Computed values

NdSBr in P2_1/c, no. 14
functional: HSE06
remark: 4f levels left out
computed band gap: 3.50 eV

MgZn3Te4 in I-42m
functional: HSE06
computed band gap: 2.46 eV
experimental value: MgZn3Te4 (alloy, F-43m): band gap 2.4 eV (UV-vis-NIR transmittance)

eta-carbide-type Mo3Co3N
functional: r²SCANh
computed band gap: 0.00 eV

Al2BiSb in I-42d, start: r²SCAN
functional: GW (G₀W₀@r²SCAN)
computed band gap: 1.68 eV

Zn2SiO4-IV
functional: an optimally tuned hybrid with spin-orbit coupling
computed band gap: 6.12 eV
experimental value: Zn2SiO4 (willemite, R-3): band gap 5.4 eV

HoAsSe in Pnma, no. 62
functional: r²SCAN+rVV10
remark: 4f levels left out
computed band gap: 0.00 eV

Nb2Se in C2/m, no. 12
functional: r²SCAN+rVV10
computed band gap: 0.00 eV

BaMg2O3 in Immm, no. 71, spin-paired calculation
functional: r²SCAN
computed band gap: 3.66 eV

AgAlSeS in Cc
functional: r²SCANh
computed band gap: 2.77 eV

Mg3TiO4 in Pm-3m, no. 221
functional: r²SCAN
computed band gap: 0.00 eV

CaIn2P2 in P6_3/mmc, no. 194, start: r²SCAN
functional: GW (G₀W₀@r²SCAN)
computed band gap: 1.26 eV

Mg4In in I4/m, no. 87
functional: r²SCAN
computed band gap: 0.00 eV